Simulation summary

PBE predicts that WCo3 [Pm-3m, No. 221] has an average volume per atom of 12 Å³/atom. In the lab, WCo3 (P63/mmc) shows a volume of 11.69 Å³/atom (diffraction).
r2SCAN predicts that the (110) surface of ordered Ta0.5Nb0.5C [P4/mmm, No. 123] (6.6 Å thick film) (remark: doubtful: it includes the strain energy of another functional's geometry) has a surface formation energy of 1.5 J m⁻².
r2SCAN predicts that a neutral C vacancy in Ge3C [P2/m] (32-atom cell) has an avg. 1NN radial relaxation around the defect (+ outward, − inward) of 0.255 Å and a greatest distance moved by any host atom of 1.686 Å.
HSE06@PBE predicts that the (10-10) surface of wurtzite zinc(II) sulfide [P63mc, No. 186] (6.6 Å thick film) has a calculated energy band gap of 3.6 eV. Experiment gives bulk ZnS (2H, P63mc) a band gap of 3.91 eV (2 K, gap at Gamma).
PBE gives Ga substituting for Si in zinc-blende SiGe [F-43m] (1 in 16) a substitution energy of 0.1 eV.
PBE predicts that TiSnAs2Te2 [Imm2, No. 44] has a lattice parameter along the a axis of 3.661 Å, a b-axis length of 5.657 Å, a unit-cell parameter c of 13.91 Å, a crystal density of 6.591 g/cm3, a mean distance to the closest neighbouring atom of 2.816 Å and a shortest nearest-neighbor distance of 2.688 Å.
PBEsol gives wurtzite indium(III) nitride [P63mc, No. 186] a calculated max. energy gap near EF of 0.202 eV and a calculated electronic gap between occupied and empty levels of 0.000 eV. As measured, InN (P63mc) has a band gap of 0.7 eV (approximate).
HSE06@PBE gives CsCl-type CsBr [Pm-3m] a calculated max. energy gap near EF of 5.738 eV and a calculated electronic gap between occupied and empty levels of 5.738 eV. Experimentally, CsBr (Pm-3m) has a band gap of 7.3 eV.
rVV10 predicts that a sheet of C [Fmmm] (2 layers) has a mean distance to the closest neighbouring atom of 1.426 Å, a thickness t measured between outermost atomic centres of 3.458 Å and an average interlayer spacing of 3.458 Å.
PBE predicts that the (11-20) surface of CoPtNi [P3m1, No. 156] (6.6 Å thick film) has a surface formation energy of 2.0 J m⁻².
LAK gives the (100) surface of NbVO5 [Pmn21, No. 31] (3.7 Å thick film) (remark: doubtful: it includes the strain energy of another functional's geometry) a surface formation energy of 0.6 J m⁻².
revPBE gives Co substituting for Ti (site 2 of 2) in Ti2NbVO8 [P1] (1 in 6) (remark: doubtful) a calculated max. energy gap near EF of 0.286 eV.
PBE gives Al3Nb3N8 [Pm, No. 6] a calculated energy band gap of 1.7 eV.
rev-vdW-DF2 gives a Bi dopant on a Se site (BiSe) (site 6 of 7) in ordered PtS0.6Se1.4 [P3m1, No. 156] (1 out of 21) (remark: doubtful) a unit-cell parameter c of 24.86 Å.
PET-OMAD-S (machine-learned potential) gives MgCdZnTe3 [P63mc, No. 186] a GH of 14.62 GPa, an aggregate Young's modulus Y (VRH) of 39.10 GPa, a C11 of 59.74 GPa, a C12 of 32.07 GPa, a C13 of 26.08 GPa and a C33 of 72.42 GPa.
PBEsol predicts that Al4PSbAs2 [I-4, No. 82] has a theoretical Vickers hardness (Hv, empirical model) of 5.658 GPa, an aggregate compressional wave velocity VP of 5.774 km s⁻¹, a polycrystalline shear wave velocity of 3.229 km s⁻¹ and a Debye temperature from elastic wave velocities of 372.5 K.
PBEsol predicts that a neutral Cl vacancy (VCl) (site 2 of 2) in ordered KCl0.75Br0.25 [R-3m, No. 166] (+1% biaxial strain in the (0001) plane (cubic {111}), 32-atom supercell) (remark: doubtful) has a calculated electronic gap between occupied and empty levels of 0.171 eV.
mBJ gives MgCd3O4 [Pm] a calculated energy band gap of 2.1 eV.
PBE+D3(BJ) gives an ultrathin sheet of HfZrTaSe6 [P312, No. 149] (2-layer-thick film) a workfunction of 5.0 eV.
r2SCAN+rVV10 predicts that Ta2AsPO10 [C2, No. 5] (remark: doubtful: it includes the strain energy of another functional's geometry) has a mixing energy relative to TaPO5 and TaAsO5 in the C2/c structure of 3.676 meV per atom.
HSEsol predicts that the (110) surface of TiO2(B) [C2/m] (10.7 Å film) has a calculated energy band gap of 4.3 eV. As measured, TiO2 (TiO2 (B), C2/m) has a band gap of 3.0 eV (n-type).
SevenNet-l3i5 (machine-learned potential) predicts that corundum vanadium trioxide [R-3c, No. 167] (remark: doubtful: it relaxed to a cell whose proportions differ from the given one's by over 8%) has an average volume per atom of 11 Å³/atom. Experiment gives it a volume of 9.88 Å³/atom (diffraction).
LDA predicts that a neutral Zn vacancy (VZn) (site 1 of 2) in MgCdZn4O6 [R3, No. 146] (calculated in a cell of 24 atoms) has an avg. 1NN radial relaxation around the defect (+ outward, − inward) of 0.337 Å and a greatest distance moved by any host atom of 0.424 Å.
PBE+D3+SOC gives ordered BiI0.5Br0.5 [C2/m, No. 12] (remark: doubtful: it includes the strain energy of another functional's geometry) a heat of formation of -0.7 eV/atom.
r2SCAN+D3(BJ) predicts that a sheet of HfSSe [Cm] (2 layers) has a valence band maximum below the vacuum level of 6.1 eV.
HSEsol gives the (11-20) surface of GaAlAsSb [P3m1] (6.3 Å film) an electron affinity χ of 4.5 eV.
PBEsol predicts that a neutral Hf vacancy (VHf) in Hf3As2S3 [P-62m, No. 189] (calculated in a cell of 24 atoms) has an electronic density of states near the Fermi level (within about 0.4 eV) of 0.188 states/eV per atom.
HSE06@PBE gives the (100) surface of Al3PSb2 [Imm2, No. 44] (4.2 Å thick film) a valence band maximum below the vacuum level of 5.8 eV.
r2SCAN+D3(BJ) gives an I dopant on a Se site (ISe) (site 2 of 3) in ordered PtSe1.5Te0.5 [P3m1, No. 156] (16.7% I substitution) (remark: doubtful) a mean dopant-site bond length (CN = 3) of 2.791 Å and a lattice volume change on a per-atom basis of 4.561 %.
PBEsol predicts that the (11-20) surface of NaGdSSe [R3m, No. 160] (8.1 Å thick film) has a mean distance to the closest neighbouring atom of 2.698 Å, a film thickness (nucleus to nucleus) of 6.388 Å and a shortest nearest-neighbor distance of 2.602 Å.
r2SCAN+D3(BJ) gives a sheet of Mo2SSe2Te [P21/m] (1 layer) a heat of formation of -0.6 eV/atom.
B3LYP predicts that the (110) surface of cadmium pyrovanadate [C2/m, No. 12] (16.6 Å thick film) has a calculated minimum vertical band gap of 4.439 eV.